| compound | space group | case | method | average volume per atom [Å³/atom] | experiment |
|---|---|---|---|---|---|
| monoclinic Mg2Zn2S2SeTe | Pm, monoclinic | - | PET-OMat-S (machine-learned potential) | 25 | - |
| ZrGa2-type TiAl2 | - | - | EAM (force field) | 17 | volume 16.09 Å³/atom (diffraction) |
| tetragonal SrPd2SiSb | I4mm, tetragonal | - | LDA | 20 | - |
| rhombohedral In2Al5As4Sb3 | R3m, rhombohedral | - | HSE06 | 27 | - |
| Y2ZrN3 | I4/mmm | - | PBEsol | 13 | - |
| orthorhombic Ga5Al3Sb2As6 | Amm2, orthorhombic | - | HSE06 | 24 | - |
| tetragonal MoAs | P4/nmm, tetragonal | - | HSE06 | 15 | - |
| orthorhombic Sr2CdO3 | Imm2, orthorhombic | +2.4% biaxial strain in the (001) plane | PBEsol | 16 | - |
| cubic BaTiO3 | Pm-3m | - | HSE06 | 13 | volume 13.14 Å³/atom (298 K, diffraction) |
| CrB-type YSi | - | +0.8% uniaxial strain along [100] | PET-OMat-S (machine-learned potential) | 22 | - |
| Ga5As2Sb3 | R-3m | - | HSE12 | 22 | - |
| tetragonal Sr4NiAu | P4/mmm, tetragonal | - | MACE-MPA-0 (machine-learned potential) | 36 | - |
| monoclinic CsRbHfBr4I2 | Cm, monoclinic | - | MS-PBEl | 45 | - |
| tetragonal Ag8Al | I4/mmm, tetragonal | - | HSE06 | 17 | - |
| NaLi2Ag3C6 | R32 | - | PET-OMat-S+D3(BJ) (machine-learned potential) | 17 | - |
| tetragonal TaTiNb4Si4 | P4/m, tetragonal | -0.5% biaxial strain in the (001) plane | SOGGA | 15 | - |
| zinc-blende GaSb | F-43m | +1% biaxial strain in the (001) plane | r2SCAN+D4 | 29 | - |
| AlMo4 | I4/m | - | EAM (force field) | 16 | - |
| monoclinic Ag2Ga2SSe3 | C2, monoclinic | +1.6% biaxial strain in the (001) plane | LDA | 23 | - |
| rhombohedral BaPdZn2 | R-3m, rhombohedral | - | vdW-DF-cx | 23 | - |
| cubic TiTaW2 | F-43m, cubic | - | vdW-DF3-opt2 | 16 | - |
| hexagonal InSnSb | P6_3mc, hexagonal | -1.2% uniaxial strain along [0001] | HSEsol+SOC | 28 | - |
| trigonal Ti2V3S4Se6 | P3m1, trigonal | - | r2SCAN+rVV10 | 20 | - |
| tetragonal Ba10CaLa | I4/mmm, tetragonal | +2% biaxial strain in the (100) plane | r2SCAN+SOC | 62 | - |